Calculated properties

Calculations on Al₆PAs₅ (space group Pm) with r2SCAN yield a V/N of 22.4 Å³ per atom.
With PBE, we obtain for YIrCoSi₂ (space group I-4m2) a V/N of 15.7 Å³ per atom.
With LDA, we obtain for ST12 carbon a V/N of 5.5 Å³ per atom. Experiment gives C (Fd-3m) a volume of 5.67 Å³/atom (323 K, diffraction).
Calculations on MoW₂Sn₆ (space group C222) with LDA yield a V/N of 18.7 Å³ per atom.